We ran r²SCANh on bismuthinite (Bi2S3) (Pnma) (remark: of the electrons alone, at long wavelengths) and found that its refractive index is 3.19 and its birefringence is 0.639.
We ran revPBE on AgNbO3 (Pbcm) and found that its lattice constant a is 5.737 Å, its lattice constant b is 5.793 Å and its lattice constant c is 15.698 Å. When AgNbO3 (Pbcm) is measured, a = 5.546, b = 5.603, c = 15.636 Å (292 K, diffraction, on the paper's own axes).
When Cd<sub>12</sub>Ge<sub>17</sub>B<sub>8</sub>O<sub>58</sub> (P-4) (on the r2SCAN structure) is calculated with HSE06 with spin-orbit coupling, the calculated least direct gap is 4.00 eV.
We ran RPBE on rutile zinc fluoride (P4<sub>2</sub>/mnm) (remark: without LO-TO splitting) and found that its highest zone-center phonon is 454 cm-1. Experimentally, it has a highest zone-centre phonon of 522 cm⁻¹ (rutile, single crystal, B2g mode).